Computed values

CoPt2Ni (R-3m) was studied in PET-OMat-S (machine-learned potential), where its Hill-averaged shear modulus G_H equals 93.57 GPa, its E_Hill equals 243.3 GPa, its C11 equals 358.1 GPa, its C12 equals 145.7 GPa, its C13 equals 117.5 GPa and its C33 equals 351.0 GPa.

TiHfSr2O6 (Amm2, no. 38) was studied in MACE-MPA-0 (machine-learned potential), where its Hill-averaged shear modulus G_H equals 78.67 GPa, its E_Hill equals 197.4 GPa, its ν (Hill average) equals 0.255, its longitudinal wave velocity of the polycrystalline aggregate equals 6.236 km/s, its S-wave velocity of the polycrystalline material equals 3.577 km/s and its θ_D from the mean sound velocity equals 497.6 K.

Within MEAM (force field), AgZr (R-3m, no. 166) is found to have a Hill-averaged shear modulus G_H of 33.84 GPa, an E_Hill of 90.76 GPa, a total energy with respect to the P4/nmm structure of 59.47 meV/atom, a ν (Hill average) of 0.341, a longitudinal wave velocity of the polycrystalline aggregate of 4.154 km/s and a S-wave velocity of the polycrystalline material of 2.041 km/s.

half-Heusler NiScSb was studied in r²SCAN, where its Hill-averaged shear modulus G_H equals 74.33 GPa, its E_Hill equals 182.9 GPa, its C11 equals 218.5 GPa, its C12 equals 60.39 GPa and its C44 equals 71.33 GPa.

Within MACE-MPA-0 (machine-learned potential), GaAlY2O6 (R3, no. 146) is found to have a Hill-averaged shear modulus G_H of 77.12 GPa, an E_Hill of 190.7 GPa, a C11 of 318.1 GPa, a C12 of 147.4 GPa, a C13 of 60.55 GPa and a C33 of 109.8 GPa.

Within MACE-MPA-0 (machine-learned potential), ZrVN2 (P4/mmm) (remark: not the ground state) is found to have a Hill-averaged shear modulus G_H of 100.7 GPa, an E_Hill of 263.7 GPa, a C11 of 364.9 GPa, a C12 of 171.3 GPa, a C13 of 144.4 GPa and a C33 of 421.4 GPa.

AlGa2NAs2 (Imm2, no. 44) was studied in PET-OMat-S (machine-learned potential), where its Hill-averaged shear modulus G_H equals 49.70 GPa, its E_Hill equals 124.5 GPa, its ν (Hill average) equals 0.252, its empirical Vickers hardness estimate equals 7.505 GPa, its longitudinal wave velocity of the polycrystalline aggregate equals 5.538 km/s and its S-wave velocity of the polycrystalline material equals 3.188 km/s.

Within SevenNet-0 (machine-learned potential), Li3In (Pm-3m) is found to have a Hill-averaged shear modulus G_H of 8.24 GPa, an E_Hill of 22.16 GPa, a C11 of 26.94 GPa, a C12 of 22.26 GPa, a C44 of 17.76 GPa and a ν (Hill average) of 0.345.

wurtzite MgO (P63mc) (on the lattice of ZnO) was studied in MACE-MPA-0 (machine-learned potential), where its Hill-averaged shear modulus G_H equals 52.58 GPa, its E_Hill equals 135.7 GPa, its C11 equals 191.9 GPa, its C12 equals 84.91 GPa, its C13 equals 66.08 GPa and its C33 equals 160.3 GPa. In experiments on unstrained MgO (Fm-3m), the Young's modulus is 310 GPa (ceramic, typical value). In experiments on unstrained MgO (rock salt, Fm-3m), the shear modulus is 130.3 GPa (single crystal, 300 K, Brillouin light scattering with XRD).

Within PET-OMat-S (machine-learned potential), Ag6InSn (P4/mmm) is found to have a Hill-averaged shear modulus G_H of 13.14 GPa, an E_Hill of 37.22 GPa, a C11 of 81.35 GPa, a C12 of 70.52 GPa, a C13 of 71.18 GPa and a C33 of 81.83 GPa.

AlGaCu2O4 (P-3m1, no. 164) was studied in PBEsol, where its Hill-averaged shear modulus G_H equals 70.65 GPa, its E_Hill equals 186.7 GPa, its C11 equals 268.0 GPa, its C12 equals 82.60 GPa and its C13 equals 102.4 GPa.

Within MACE-MPA-0 (machine-learned potential), Zn6SSe4Te (P3m1, no. 156) is found to have a Hill-averaged shear modulus G_H of 23.87 GPa, an E_Hill of 62.57 GPa, a C11 of 88.02 GPa, a C12 of 42.23 GPa, a C13 of 31.90 GPa and a C33 of 107.6 GPa.